Computed values

F (fluorine) (P6_3/m, hexagonal), at 2 GPa by CHGNet 0.3.0+D3(BJ) (machine-learned potential) (remark: doubtful: it relaxed to a cell whose proportions differ from the given one's by over 8%) -> min. optical phonon freq. at Γ (imag. as negative) 89.01 cm^-1
NiLaGe (P-6m2, hexagonal) by RPA@r2SCAN -> heat of formation -0.69 eV atom⁻¹
L12 Ni3Fe (Pm-3m) by HISS -> volume per atom 11.2 Å3/atom; vs lab value: volume 11.14 Å³/atom (diffraction)
YSeI (Pmmn, orthorhombic), -3% biaxial strain in the (001) plane by HSE06+D3 (remark: without LO-TO splitting) -> highest-frequency Γ mode without LO–TO splitting 238 cm^-1
TaVCN (P-3m1) by PET-MAD-S 1.6 (machine-learned potential) -> heat of formation -0.73 eV atom⁻¹
BaO (barium oxide) (F-43m, cubic) by LDA (remark: without LO-TO splitting) -> highest-frequency Γ mode without LO–TO splitting 288 cm^-1; vs lab value: BaO (Fm-3m): highest zone-centre phonon 146 cm⁻¹ (infrared TO mode)
Rh2ZrSc (P4/mmm, tetragonal) by HSE06 (remark: without LO-TO splitting) -> highest-frequency Γ mode without LO–TO splitting 277 cm^-1
TiSiC2 (R3m, rhombohedral), +1% uniaxial strain along [0001] by GGA-PBEsol -> total energy per atom referenced to zero strain 1.114 meV per atom, stress along the uniaxial loading direction (positive for tension) 3.264 GPa
rock-salt ZrC (Fm-3m), +2% uniaxial strain along [111] by HSE06 -> min. optical phonon freq. at Γ (imag. as negative) 386.2 cm^-1
C2N2 (dicyanogen) (Pbca, orthorhombic) by r2SCAN+D3(BJ) -> min. optical phonon freq. at Γ (imag. as negative) 47.78 cm^-1
SrIr2Zn (R-3m) by SevenNet-l3i5 (machine-learned potential) -> C44 2.50 GPa, Poisson's ratio (Voigt–Reuss–Hill average) 0.342
Pb4STe3 (C2/m, monoclinic), -1.5% uniaxial strain along [010] by r²SCAN -> volume per atom 32.4 Å3/atom
WScMgCaO6 (Cm, monoclinic) by LDA -> mean density of states in a window of roughly ±0.2 eV centred on E_F 0.436 states/eV per atom
TiZr3Se2Te6 (P2/m, monoclinic) by r²SCAN (remark: doubtful: it includes the strain energy of another functional's geometry) -> heat of formation -1.12 eV atom⁻¹
AlGaIn2Se4 (C2, monoclinic), +3% biaxial strain in the (001) plane by r²SCAN -> longest Ga–neighbour distance in the first coordination sphere 2.423 Å, strain component in the direction normal to (001) -4.315 %
V3WRu2 (P4/mmm) by r²SCAN -> lattice parameter a 3.012 Å, c 9.067 Å, mass density 10.88 g/cm3, average nearest-neighbor distance 2.601 Å
CdN6 (C2, monoclinic), at 10 GPa by GGA-PBEsol (remark: without LO-TO splitting) -> highest-frequency Γ mode without LO–TO splitting 2205 cm^-1
PtSnZrS4Se2 (Cm, monoclinic) by r2SCAN+rVV10 -> ω_max(Γ) of the simulation cell 366.1 cm^-1
La3O4I (P4/mmm, tetragonal), on the lattice of La3O4At by GGA-PBEsol -> min. optical phonon freq. at Γ (imag. as negative) 33.82 cm^-1, one-third of the trace of the high-frequency dielectric tensor 4.773, static refractive index n(0) averaged over directions 2.185, optical anisotropy Δn (n_e − n_o) -0.161
ZnHgCa2Se4 (R3m, rhombohedral), on the lattice of Ca2HgZnS4 by GGA-PBEsol (remark: without LO-TO splitting) -> highest-frequency Γ mode without LO–TO splitting 312 cm^-1
Zn3CdBe4Te8 (P3m1, trigonal) by PET-MAD-S 1.6 (machine-learned potential) (remark: without LO-TO splitting) -> highest-frequency Γ mode without LO–TO splitting 478 cm^-1
Sr2SeH2 (I4/mmm, tetragonal) by MS2 -> electron effective mass 0.45 m0
GaIn3Se3S (Cm, monoclinic), at 6 GPa by PET-MAD-S 1.6+D3(BJ) (machine-learned potential) -> min. optical phonon freq. at Γ (imag. as negative) 42.84 cm^-1
Al5P2AsBi2 (I-4m2) by HSE06 -> mass density 4.569 g/cm3, average nearest-neighbor distance 2.510 Å, lattice parameter a 4.138 Å, c 29.29 Å, mean distance d_avg of the 4 nearest atoms from the Bi site 2.673 Å